Formula	Space group	Case	Method	Calculated bandgap energy [eV]	experimental value
HfO2	P42/nmc	-3.6% biaxial strain in the (001) plane	GW (G0W0 from LDA)	6.41	unstrained HfO2 (phase not stated): band gap = 5.8 eV
fluorite-type nickel disilicide	-	+2% biaxial strain in the (001) plane	MS2	0.00	-
AlGaO3	R3c, rhombohedral	-	HSE06@PBE	5.68	AlGaO3 (alloy, R-3c): band gap = 6.45 eV (film, XPS energy-loss onset)
Al3PAs2	P3m1	+1% biaxial strain in the (0001) plane	LDA	1.33	-
PbPS3	-	sheet, +2% biaxial strain in its plane	HSE06	2.65	-
Ni3PtGeSi3	Pm, monoclinic	+1.6% biaxial strain in the (001) plane	PBE	0.00	-
Al2GaInSb4	Pmm2, orthorhombic	-	GW (G0W0 from PBE)	0.95	-
NbTiSr2O6	P4/mmm, tetragonal	-2.4% biaxial strain in the (110) plane	PBE	0.00	-